Calculated properties

2H-AlCuO2 / r²SCAN / static εr 9 [measured: AlCuO2 (R-3m): static permittivity = 5.5 (single crystal, along c, polarized infrared reflectance)]
HfCaLi2F8 in I-4, #82 / r²SCAN / static εr 8
Cs2ZrI6O18 in R-3, #148 / r²SCAN / static εr 12
MgGa2Te4 in I-4 / r2SCAN and r2SCAN+rVV10 / static εr 10
MnCo2S4 in Fd-3m, #227 / r2SCAN and HSE06 / static εr 10
SnAu2S3 in Cmc21, #36 / r2SCAN and r2SCAN+rVV10 / static εr 8
Cr4FeMgO8 in Cm, #8 / r2SCAN+U and HSE06 / static εr 11
BaP10 in Cmc21 / r²SCAN / static εr 13
In4AsP3 in Amm2, #38 / r2SCAN and r2SCAN+rVV10 / static εr 13
Cs2WBr6 in Fm-3m / r2SCAN+U+rVV10 and HSE06 / static εr 6
DyNbO4 in I41/a / r²SCAN / static εr 19 [measured: DyNbO4 (C2/c): static permittivity = 17.8 (ceramic, microwave frequency (GHz))]
Al3YCaO7 in Cmm2, #35 / r²SCAN (remark: has imaginary modes) / static εr 12
SrGeS2 in Pm, #6 / r²SCAN / static εr 23
CuYBaSeS2 in Cmcm, #63 / r²SCAN / static εr 15
Cu3K3P2 in R-3m, #166 / r²SCAN / static εr 11
V2O5 in Pnma, #62 / r2SCAN and r2SCAN+rVV10 / static εr 7 [measured: V2O5 (Pmmn): static permittivity = 13.84]
Zn4MnTe4Se in I-4 / r2SCAN+rVV10 and PBEsol+U / static εr 11
HgCuAgSiS4 in I-4, #82 / r²SCAN / static εr 14
K3CoC6N6 in P21/c, #14 / r²SCAN / static εr 5 [measured: K3CoC6N6 (monoclinic, P21/c): static permittivity = 5 (single crystal, doped with 0.5% Cr)]
TiHfO4 in P2/c, #13 / r²SCAN / static εr 28 [measured: TiHfO4 (phase not stated): static permittivity = 34.6 (ceramic, furnace-cooled (low) form)]
C4H20MnN2O10S2 in P-1, #2 / r2SCAN+U+rVV10 and HSE06 / static εr 5
Cu2Ba3O5 in Immm, #71 / r2SCAN and HSE06 / static εr 15
IrNd2NaO6 in P21/c, #14 / r2SCAN and HSE06 / static εr 16
La2N2S in C2/c / r²SCAN / static εr 26